Calculated properties

Calculations on 2H-MoSSe (at a pressure of 1 GPa) with rev-vdW-DF2 yield a cell volume per atom of 18.7 Å³/atom.
Calculations on MgPtAgGa (F-43m) (at a pressure of 4 GPa) with PET-OMAD-S (machine-learned potential) yield a cell volume per atom of 15.4 Å³/atom.
Calculations on KPd2As2 (P4/mmm) with PET-OMat-S (machine-learned potential) yield a cell volume per atom of 20.6 Å³/atom.
With WC, we obtain for Ca7La (P-6m2) (-1% biaxial strain in the (0001) plane) a cell volume per atom of 38.3 Å³/atom.
Calculations on B2 LaMg (Pm-3m) (under biaxial strain of +1% in the (110) plane) with PET-OMAD-S (machine-learned potential) yield a cell volume per atom of 30.4 Å³/atom. In the lab, unstrained LaMg (Pm-3m) shows a volume of 31.17 Å³/atom (diffraction).
With CHGNet 0.3.0 (machine-learned potential), we obtain for La2IrIn8 (P4/mmm) a cell volume per atom of 25.8 Å³/atom. Experiment gives it a volume of 24.79 Å³/atom (293 K, diffraction).
With Stillinger-Weber (force field), we obtain for ordered Cd0.5Hg0.5S (P3m1) (under biaxial strain of -0.75% in the (0001) plane) a cell volume per atom of 24.7 Å³/atom.
Calculations on CaCu2O4 (I41/a) with PBEsol yield a cell volume per atom of 10.9 Å³/atom.
Calculations on CuAl3 (P4/mmm) with PBE yield a cell volume per atom of 15.1 Å³/atom.
Calculations on K5AgSe3 (P-62m) with SevenNet-l3i5 (machine-learned potential) yield a cell volume per atom of 37.1 Å³/atom.
With MACE-MPA-0 (machine-learned potential), we obtain for HfNb2MoN4 (P2/m) a cell volume per atom of 11.0 Å³/atom.
With r²SCAN, we obtain for δ′-NbN (P63/mmc) (+0.5% biaxial strain in the (0001) plane) a cell volume per atom of 10.7 Å³/atom. Experiment gives unstrained NbN (P63/mmc) a volume of 10.55 Å³/atom (diffraction).
Calculations on Ba2ReCrO6 (I4/mmm) with PBE+U yield a cell volume per atom of 13.2 Å³/atom.
With PBE, we obtain for CaLaAlO4 (I4mm) (under biaxial strain of +1% in the (110) plane) a cell volume per atom of 12.5 Å³/atom.
Calculations on PtS2 (P-3m1) with PBE+D3(BJ) yield a cell volume per atom of 17.3 Å³/atom. As measured, PtS2 (P-3m1) has a volume of 18.26 Å³/atom (diffraction).
Calculations on BiInP2 (Cm) with PBEsol yield a cell volume per atom of 24.9 Å³/atom.
Calculations on Sr2CaO3 (P-3m1) with SevenNet-0 (machine-learned potential) yield a cell volume per atom of 16.5 Å³/atom.
With PBEsol, we obtain for YSc4N5 (R-3m) a cell volume per atom of 11.8 Å³/atom.
With EAM (force field), we obtain for WMo6 (R-3) (under biaxial strain of -1% in the (0001) plane) a cell volume per atom of 15.5 Å³/atom.
Calculations on ordered Ga0.6Al0.4As (I-4m2) with GFN1-xTB (tight binding) yield a cell volume per atom of 23.1 Å³/atom.
With PBE, we obtain for AuIn (P3m1) a cell volume per atom of 24.1 Å³/atom.
Calculations on VSeTe (P-6m2) (under biaxial strain of -1.2% in the (0001) plane) with rev-vdW-DF2 yield a cell volume per atom of 22.1 Å³/atom.
Calculations on RbKVF6 (P21) with PBE+U yield a cell volume per atom of 17.1 Å³/atom.
Calculations on AgCaAlAs2 (Pmmm) with PBE+D4 yield a cell volume per atom of 26.5 Å³/atom.
With vdW-DF, we obtain for GeSi2C2 (R3m) a cell volume per atom of 14.7 Å³/atom.
With CHGNet 0.3.0 (machine-learned potential), we obtain for CsLaNF (R3m) (uniaxial strain ∥ [11-20]: -1.5%) a cell volume per atom of 22.9 Å³/atom.
Calculations on Si2GeO6 (C2) (uniaxial strain ∥ [010]: +1%) with PBE yield a cell volume per atom of 13.6 Å³/atom.
With PET-OMat-S (machine-learned potential), we obtain for Fe2Co3Ni3 (P4mm) (-1.5% uniaxial strain along [110]) a cell volume per atom of 10.9 Å³/atom.
Calculations on Ta5MoC6 (C2/m) (at 10 GPa) with PBEsol yield a cell volume per atom of 10.5 Å³/atom.
Calculations on TiSi3C4 (Pm) (at a pressure of 3 GPa) with PET-MAD-S 1.6 (machine-learned potential) yield a cell volume per atom of 10.9 Å³/atom.
With EAM (force field), we obtain for W3Mo5 (P2/m) a cell volume per atom of 15.8 Å³/atom.
Calculations on vacancy-ordered double perovskite Rb2TeCl6 with PBE yield a cell volume per atom of 32.2 Å³/atom. Experimentally, it has a volume of 29.66 Å³/atom (diffraction).